Calculated properties

SCAN+rVV10 predicts that ordered InSe0.25S0.75 (Cm) (remark: doubtful: the cell isn't fully relaxed) has a volume of 27.2 Å³/atom.
rVV10 gives ordered NaGaS1.5Se0.5 (P3m1) (under 3 GPa) (remark: without LO-TO splitting) a highest phonon wavenumber at q = 0 (without LO–TO splitting) of 340 cm^-1.
HSE06+D3(BJ) gives NbS2 (R-3m) (-1% biaxial strain in the (0001) plane) a calculated E_gap of 0.00 eV. Measurements on unstrained NbS2 (P63/mmc) find a band gap of 0 eV (a metal, no gap).
DFT-r2SCAN predicts that BaIrO6Si (P312) (+2% strain applied along the [11-20] axis) (remark: without LO-TO splitting) has a highest phonon wavenumber at q = 0 (without LO–TO splitting) of 746 cm^-1.
BEEF-vdW gives AsNiTe (P3m1) a density of states within about 0.2 eV of the Fermi energy of 0.431 states/eV per atom and a mean Fermi velocity ⟨v_F⟩ of 6.807 10⁵ m/s.
PBEsol+DMFT gives Hf2MoPd (Cmmm) a largest long-lived d-shell local moment in the paramagnetic state of 0.136 Bohr magnetons, an instantaneous d-shell moment (maximum over sites) of 1.714 Bohr magnetons and a QP mass enhancement of 1.059.
DD-r²SCANH predicts that O6Sc2SnZn (R3) (+2% strain applied along the [0001] axis) has a calculated E_g^dir of 5.805 eV.
rev-vdW-DF2 predicts that F4InKTl2 (Pm) (remark: doubtful: it relaxed to a cell whose proportions differ from the given one's by over 8%) has a heat of formation of -2.01 eV atom⁻¹.
PET-MAD-S 1.6 (machine-learned potential) gives BeZn4Te5 (I-4m2) a volume of 27.3 Å³/atom.
r²SCAN+D3(BJ) predicts that HfSn2S5Se (Cm) (-4.5% uniaxial strain along [001], other dimensions held) has a lowest ω_opt(Γ) (< 0 if imaginary) of 37.74 cm^-1.
DFT-PBEsol gives GePdTi (P-62m) (-0.5% strain applied along the [11-20] axis) a lowest ω_opt(Γ) (< 0 if imaginary) of 85.76 cm^-1.
DFT-PBEsol predicts that Nb2Ni (I4/mcm) has an elastic stiffness c33 of 332.2 GPa, an elastic stiffness c44 of 68.12 GPa, a Voigt-Reuss-Hill Poisson ratio ν_VRH of 0.358, a polycrystalline longitudinal elastic wave velocity v_l of 5.769 km s⁻¹, a transverse sound velocity v_t of the polycrystalline aggregate of 2.716 km s⁻¹ and a θ_D from elastic constants of 367.0 K.